Calculated properties

compound; symmetry; case; functional; remark; result; experimental value
ordered SnS1.5Se0.5; P-1; -; MACE-MPA-0+D3(BJ) (machine-learned potential); -; configurational energy (Cm ordering taken as zero) -3.536 meV atom⁻¹; -
Ba2ZrSnO6; P4/mmm; -; SCAN; without LO-TO splitting; maximum zone-center phonon frequency (no LO-TO splitting) 708 cm⁻¹; -
NiGe2; C2/m; -; PBEsol; -; volume per atom 15 Å^3/atom; -
UPtPb; P-62m; -; PET-OMat-S (machine-learned potential); -; volume per atom 23 Å^3/atom; -
SrCd3Al2; P6/mmm; -; PBEsol; -; formation energy per atom -0.1 eV/atom; -
Ba3In2O6; I4/mmm; -0.8% biaxial strain in the (001) plane; HSE06; -; "calculated min. direct gap 2.928 eV; median energy of optical excitations 9.379 eV"; -
TlNO2; P3121; +2.4% biaxial strain in the (0001) plane, other dimensions held; RS-DDH; -; calculated min. direct gap 4.137 eV; -
CuInTe2; R3m; -; PET-MAD-S 1.6 (machine-learned potential); -; volume per atom 30 Å^3/atom; CuInTe2 (I-42d): volume 29.33 Å³/atom (diffraction)
AlB4Sb3As2; R3m; -; r2SCAN; -; "density 5.341 g/cm3; ⟨d_NN⟩ 2.228 angstrom; unit-cell parameter a 3.674 angstrom; lattice parameter c 46.69 angstrom; d_avg (Sb site to first-shell neighbours) 2.265 angstrom"; -
Pt8Li; I4/mmm; -; PBEsol; -; formation energy per atom -0.2 eV/atom; -
Ti5Mo4; P-3m1; -1.2% biaxial strain in the (10-10) plane; r2SCAN; -; volume per atom 16 Å^3/atom; -
As2O5; P63/mmc; -; HSE06+D3; -; volume per atom 17 Å^3/atom; As2O5 (P212121): volume 12.07 Å³/atom (diffraction)
Ge2Si7C; Imm2; -; r2SCAN; -; volume per atom 18 Å^3/atom; -
Al6Te2Se3S; P3m1; -; rev-vdW-DF2; -; electron band mass 0.41 m0; -
C20H20S2; P-1; at 0.5 GPa; rVV10; doubtful: it relaxed to a cell whose proportions differ from the given one's by over 8%; volume per atom 9 Å^3/atom; C20H20S2 (P-1) at ambient pressure: volume 10.03 Å³/atom (300 K, diffraction)
LiLuNiPb; F-43m; -; r2SCAN; -; electron band mass 0.61 m0; -